Calculated properties

NaNi2In2 (C2/m) by PBEsol+SOC => calculated band-gap energy 0.0 eV
CoAl3 (P63/mmc), +0.75% uniaxial strain along [0001] by HSE12s => mean density of states in a window of roughly ±0.2 eV centred on E_F 0.144 states/eV per atom, elastic strain energy 0.710 meV atom⁻¹, σ (uniaxial, tension positive) 2.241 GPa
Ca7Bi3O2 (I4/mmm), +2.4% biaxial strain in the (001) plane, other dimensions held by HSEsol => calculated band-gap energy 0.0 eV
TiSiC2 (R3m), R3m order with 38% unlike pairs by PET-OMAD-S (machine-learned potential) => elastic tensor component C44 36.18 GPa, ω_max(Γ) of the simulation cell 817.4 1/cm, energy relative to the R3m ordering with 25% unlike pairs 22.44 meV atom⁻¹, polycrystalline Poisson's ratio ν (Hill average) 0.326, longitudinal acoustic velocity (polycrystalline average) 8.775 km s⁻¹, isotropic aggregate V_S 4.455 km s⁻¹
C20H14N2O8 (P-1), at 4 GPa by HSE06+D3(BJ) => mean atomic volume 8 Å³/atom [lab value: C20H14N2O8 (P-1) at ambient pressure: volume 9.84 Å³/atom (296 K, diffraction)]
Ga2Al4P3Sb3 (P-4m2), P-4m2 order with 22% unlike pairs by PET-MAD-S 1.6 (machine-learned potential) => K_0 62 GPa
W6Mn11C5 (C2/m) by GGA-PBE => lattice parameter a 10.96 Å, b-axis length 7.691 Å, lattice parameter c 6.575 Å, angle between the a and c axes of the conventional cell 120.6 °
TaCr2B4 (Immm) by MACE-MPA-0 (machine-learned potential) (remark: without LO-TO splitting) => highest phonon wavenumber at q = 0 (without LO–TO splitting) 788 1/cm
beta-iron disilicide, -2% biaxial strain in the (010) plane by HSE => calculated band-gap energy 1.7 eV [lab value: unstrained FeSi2 (β, Cmce): band gap 0.85 eV (direct)]
In3BP4 (R3m) by GFN1-xTB (tight binding) => lowest q = 0 optical phonon frequency ν_opt (minus sign if imaginary) 31.67 1/cm
CrNi2S4 (P-1) by r²SCAN (remark: not the ground state) => total magnetic moment per atom 0.0 μ_B/atom
Ba4As2S (Fd-3m) by PET-OMAD-S (machine-learned potential) => heat of formation -1.3 eV/atom
HfCr6P4 (P-6m2) by MACE-MPA-0 (machine-learned potential) => mean atomic volume 12 Å³/atom
PtCu2Al4 (C2/m) by r2SCAN+rVV10 => mean density of states in a window of roughly ±0.2 eV centred on E_F 0.338 states/eV per atom
ZnSnSCl2 (Cmcm), +1.6% uniaxial strain along [001] by TM => calculated minimum direct band gap 2.618 eV
aluminum monoselenide (Pnnm) by HSE => calculated band-gap energy 2.3 eV